Computed values

Compound & Space group & System & experiment & Theory & Volume [Å³/atom] \\
\hline
Ni$_3$Co$_4$ & P6$_3$/m & - & - & r²SCAN & 10.6 \\
BeNb$_2$Si & Amm2 & - & - & r²SCAN & 14.2 \\
IrTa$_8$ & I4/mmm & - & - & r²SCAN & 17.5 \\
Pb$_7$Cu$_8$Ho$_8$Ba & Fmm2 & spin-restricted & - & r²SCAN & 22.7 \\
Sc4GeS3 & I4/mmm & - & - & r²SCAN+rVV10 & 18.4 \\
Cd$_3$Pd(H$_2$PO$_3$)$_8$·4H$_2$O & P1 & - & - & r²SCAN+rVV10 & 10.0 \\
AlCdSbTe & R3m & - & - & HSE & 32.0 \\
CdSnAsP & Cc & - & - & r²SCAN+rVV10 & 26.5 \\
Mn2Pd6B & P4/mmm & - & - & r²SCAN & 14.5 \\
Sn$_2$Ag$_6$Ca & R$\bar{3}$m & - & - & r²SCAN+rVV10 & 21.8 \\
Cu$_2$SrGeSe$_4$ & Ama2 & - & - & r²SCAN+rVV10 & 23.5 \\
Nd2O2S & P-3m1 & - & volume 18.31 Å³/atom (diffraction) & HSE & 18.5 \\
Sn$_5$Ir$_6$B$_2$ & P$\bar{6}$2m & - & volume 16.18 Å³/atom (diffraction) & r²SCAN & 16.5 \\
SnTbO$_3$Cl & C2/m & - & - & HSE & 16.4 \\
aluminum monotelluride & P6$_3$/mmc & - & - & HSE06+D3 & 29.5 \\
AlCd$_2$AgS$_4$ & I$\bar{4}$2m & - & - & r²SCAN & 23.2 \\
TiPa$_4$Sr$_7$F$_{44}$ & P1 & - & - & r²SCAN & 16.2 \\
PtCu6 & R-3m & - & - & r²SCAN & 12.1 \\
V$_2$HfO$_6$ & C2/m & - & - & r²SCAN+U & 13.6 \\
Dy$_3$Sb$_2$Te & Immm & - & - & r²SCAN+rVV10 & 29.1 \\
Sn$_8$Cd$_8$Sb$_4$As$_{12}$Br & P2 & spin-restricted & - & r²SCAN+rVV10 & 29.5 \\
AgKO & I4/mmm & - & volume 22.40 Å³/atom (diffraction) & r²SCAN & 22.0 \\
Hg4Te3Se & P-4m2 & - & - & r²SCAN+rVV10 & 33.3 \\
Ir$_5$Cr & C2/m & - & - & r²SCAN & 14.0 \\
1T-HfTe2 & P-3m1 & - & - & rev-vdW-DF2 & 29.9 \\
Mg4Co4Ge4H & P-42m & - & - & r²SCAN & 14.2 \\
AgZnPO4 & P63 & - & AgZnPO4 (P21/c): volume 14.08 Å³/atom (296 K, diffraction) & r²SCAN & 13.2 \\
B1 magnesium sulphide & - & - & volume 17.61 Å³/atom (diffraction) & r²SCAN+rVV10 & 17.5 \\
InSc$_3$S$_6$ & Fdd2 & - & - & r²SCAN+rVV10 & 21.4 \\
GaY & Pm$\bar{3}$m & - & GaY (Cmcm): volume 23.79 Å³/atom (diffraction) & r²SCAN & 22.7 \\
BaCa15Bi32O64 & C2/m & no spin & - & r²SCAN+rVV10 & 17.1 \\
TiBiO$_3$Cl & Pnma & - & - & HSE & 17.6 \\